1. tetragonal Th₃Ge₂ (thorium germanide) (space group P4/mbm): DFT (r2SCAN) 4p-projected electron count per Ge site in the occupied bands 2.7, occupied Ge 4p band center relative to the Fermi level -2.27 eV
2. monoclinic Cu₂MnSnSeS₃ (space group Cm): DFT (r2SCAN) mean atomic spin moment of manganese including its induced spin density 5 μ_B
3. tetragonal Ca-Pd-Au-Ga compound Ca₂Pd₄AuGa₃ (space group P-4m2): DFT (r2SCAN) density of states at the Fermi level with spin-orbit coupling 0.37 per eV per atom
4. orthorhombic PbZrO₃ (lead zirconium oxide) (space group Amm2): DFT (r2SCAN) average QTAIM charge of Pb 1.38 e, average QTAIM charge of Zr 2.66 e, average QTAIM charge of O -1.35 e
5. orthorhombic Na₂CoS₂ (sodium cobalt sulfide) (space group Ibam): DFT (r2SCAN) mh* along c 1.1 m_e, hole effective mass along the a axis 2.3 m_e
6. tetragonal Y-Zn-Al compound Y₃ZnAl₂ (space group P4/mmm): DFT (r2SCAN) atomic volume 23.2 Å³ per atom
7. monoclinic BaBSe₃ (space group C2/m): r2SCAN+rVV10 (remark: metallic, and in good metals electrons carry most of the heat) ratio of bulk to shear moduli (K/G) 2.40, longitudinal sound velocity 2.88 km s⁻¹, shear-wave speed cs 1.49 km s⁻¹, mean sound velocity vm 1.67 km s⁻¹, Debye characteristic temperature 162 K, minimum phonon thermal conductivity 0.35 W/(m K)
8. Na3PdCr2Se6 (space group C2/m): DFT (r2SCAN) on-site magnetic moment m_Pd -0.37 μ_B, on-site magnetic moment m_Cr 2.91 μ_B
9. hexagonal Y₅Si₃ (yttrium silicide) (space group P6₃/mcm): DFT (r2SCAN) elastic constant C11 170 GPa, elastic constant C12 40.2 GPa, elastic constant C13 35.3 GPa, elastic constant C33 123 GPa, elastic constant C44 52.0 GPa
10. hexagonal Y₂RhSi₃ (yttrium rhodium silicide) (space group P6/mmm): DFT (r2SCAN) wavelength of the reflectance dip 390 nm, minimum reflectance of the dip 41 %
11. monoclinic Mg-Mn-Pt-Ga compound MgMnPt₄Ga₂ (space group C2/m): DFT (r2SCAN) slope of ln(magnetic moment) vs. ln(volume) 0.33, K 173 GPa
12. orthorhombic V-Fe-Co-Ru compound VFeCoRu (space group Pmmm): DFT (r2SCAN) plasma energy 4.62 eV, square root of the mean-square Fermi velocity 4.11 ×10⁵ m/s, λ × ρ0 10.2 ×10⁻¹⁶ Ω m², lowest plasma frequency ωp 3.66 eV, maximum Drude plasma frequency 5.18 eV, ρλ product along the best axis 8.55 ×10⁻¹⁶ Ω m²
13. SrCuNpO5 (space group P-1): hybrid DFT (HSE06) calculated Eg 2.74 eV
14. RbCeS2Cl (space group P21/m): r2SCAN+rVV10 energy spacing of the two uppermost valence bands 0.09 eV
15. cubic NbRhSb (niobium rhodium antimonide) (space group F-43m): DFT (r2SCAN) G-modulus 46.1 GPa, Young's modulus of elasticity 126 GPa, ν 0.37, crystal density 8.89 g/cm³, K 164 GPa, universal anisotropy factor AU 0.00
16. NaTlZrF6 (space group P-31c): DFT (r2SCAN) atomic volume 18.8 Å³ per atom
17. monoclinic Sc₂Pd₂Si (scandium palladium silicide) (space group C2/c): DFT (r2SCAN) elastic constant C46 7.2 GPa
18. tetragonal NaLi₂NpS₄ (sodium lithium neptunium sulfide) (space group I-4m2): r2SCAN shifted to the HSE06 gap static refractive index n(0) 2.66, high-frequency dielectric constant 7.10, n(589 nm) 3.15, long-wavelength birefringence 0.318, birefringence (λ = 589 nm) 0.631, photon energy hν at the 1 per micron onset of direct absorption 1.68 eV
19. monoclinic Cr-Rh-Ir compound CrRh₃Ir₆ (space group P2₁/m): DFT (r2SCAN) 3d-projected electron count per Cr site in the occupied bands 5.0, occupied Cr 3d band center relative to the Fermi level -2.44 eV, 4d-projected electron count per Rh site in the occupied bands 8.2, occupied Rh 4d band center relative to the Fermi level -3.30 eV, 5d-projected electron count per Ir site in the occupied bands 7.8, occupied Ir 5d band center relative to the Fermi level -3.74 eV
20. triclinic Bi₆O₅F₈ (space group P1): r2SCAN shifted to the HSE06 gap with spin–orbit coupling static refractive index n(0) 2.12, high-frequency dielectric constant 4.51, n(589 nm) 2.20, long-wavelength birefringence 0.089, birefringence (λ = 589 nm) 0.104, Abbe number Vd 21
21. tetragonal Sc-Au-In compound ScAu₂In (space group P4/mmm): DFT (r2SCAN) optical reflectivity R at 450 nm 51 %, optical reflectivity R at 550 nm 54 %, optical reflectivity R at 633 nm 61 %, optical reflectivity R at 650 nm 63 %
22. orthorhombic CrTaO₄ (chromium tantalum oxide) (space group Cmmm): r2SCAN+U band-gap shift per unit pressure -11.2 meV/GPa, calculated band gap volume deformation potential 2.61 eV, calculated derivative of the smallest direct gap with respect to ln V 2.60 eV, slope of ln(magnetic moment) vs. ln(volume) 0.20, K 232 GPa [lab value: CrTaO4 (alloy, P42/mnm): bulk modulus 181 GPa]
23. orthorhombic BiZrO₄ (bismuth zirconium oxide) (space group Cmmm): DFT (r2SCAN) optical reflectivity R at 450 nm 21 %, optical reflectivity R at 550 nm 18 %, optical reflectivity R at 633 nm 14 %, optical reflectivity R at 650 nm 14 %
24. Ta2RuB2 (space group P4/mbm): DFT (r2SCAN) calculated electronic band gap Eg with SOC included 0.00 eV
25. tetragonal Ba₂PdZn₄Si₃ (barium palladium zinc silicide) (space group P-4m2): DFT (r2SCAN) average QTAIM charge of Ba 1.23 e, average QTAIM charge of Pd -0.62 e, average QTAIM charge of Zn 0.09 e, average QTAIM charge of Si -0.73 e
26. triclinic C₁₉H₁₆CrO₃Si (space group P-1): r2SCAN+rVV10 enthalpy of formation -0.12 eV atom⁻¹
27. orthorhombic Rb₂MgPo₂ (space group Ibam): r2SCAN+rVV10 mh* along c 0.93 m_e, effective mass of holes in the b direction 1.9 m_e, hole effective mass along the a axis 8.7 m_e
28. triclinic C₉H₉N₃O₄ (space group P-1): r2SCAN+rVV10 elastic constant C24 -2.3 GPa, elastic constant C25 -2.4 GPa, elastic constant C26 -1.4 GPa, elastic constant C34 0.4 GPa, elastic constant C35 -11.2 GPa, elastic constant C36 -0.7 GPa
29. orthorhombic PtSc₆S₄ (platinum scandium sulfide) (space group Cmcm): DFT (r2SCAN) PDOS(EF) of platinum 5d orbitals per eV per atom of Pt 0.16, PDOS(EF) of scandium 3d orbitals per eV per atom of Sc 0.65, PDOS(EF) of sulfur 3p orbitals per eV per atom of S 0.058
30. orthorhombic Mg-Hf-In compound MgHf₂In₅ (space group Pbam): DFT (r2SCAN) enthalpy of formation -0.18 eV atom⁻¹
31. rhombohedral Li₂MgPd₃O₈ (lithium magnesium palladium oxide) (space group R-3m): DFT (r2SCAN) electron effective mass mn* (density of states) 3.7 m_e, effective density of states for electrons at T = 300 K 1.8e+20 cm⁻³, energy of the next conduction band above the lowest one 0.11 eV, effective mass (holes) 4.1 m_e, hole DOS effective mass 9.0 m_e, 300 K effective density of valence-band states NV 6.8e+20 cm⁻³
32. (NH4)2Zn5(HPO3)6·4H2O (space group P-1): r2SCAN with spin–orbit coupling VB spin splitting 0.00 meV, spin-splitting coefficient αVB 0.00 eV Å, spin splitting of the conduction band 0.00 meV, conduction band spin splitting parameter αc 0.00 eV Å